{"compound": "gamma-TiCu", "space_group": "P4/nmm", "system": "+3% biaxial strain in the (110) plane", "method": "LDA", "density of states N(E) averaged over approximately EF ± 0.2 eV [states/eV per atom]": 0.632, "mean magnitude of the group velocity on the Fermi surface [10⁵ m/s]": 3.808, "strain energy Es [meV per atom]": 20.55, "average in-plane normal stress (+ tensile, − compressive) [GPa]": 7.889}
{"compound": "CuCdVO4", "space_group": "Cmcm", "experiment": "a = 5.921, b = 9.065, c = 6.635 Å (diffraction, on the paper's own axes)", "method": "r2SCAN", "unit cell dimension a [angstrom]": 5.983, "b-axis lattice constant [angstrom]": 8.992, "unit-cell edge length c [angstrom]": 6.492, "theoretical density [g cm⁻³]": 5.532, "mean nearest-neighbour distance [angstrom]": 1.828, "average distance from Cd to its 6 nearest neighbors [angstrom]": 2.299}
{"compound": "TiNb3C3", "space_group": "R3m", "method": "HSE12s", "density of states N(E) averaged over approximately EF ± 0.2 eV [states/eV per atom]": 0.508}
{"compound": "Rb2NaRhI6", "space_group": "P-3m1", "method": "r2SCAN", "mean atomic volume [A^3/atom]": 42.4}
{"compound": "Ti2NbCu6", "space_group": "P6/mmm", "method": "PBEsol", "bulk resistivity at room temperature [micro-ohm cm]": 19.2}
{"compound": "SrNiAgZn", "space_group": "R3m", "method": "PBEsol+DMFT", "largest local d moment surviving at long times in the paramagnet [μ_B]": 0.063, "max. d-shell μ_inst [μ_B]": 0.882, "quasiparticle mass enhancement": 1.169}
{"compound": "InGa5As6", "space_group": "P31m", "method": "r2SCAN", "remark": "without LO-TO splitting", "highest Γ-point phonon frequency [cm-1]": 270}
{"compound": "Nb5VSn2", "space_group": "P-4m2", "method": "r²SCAN+SOC", "calculated band gap [eV]": 0.00}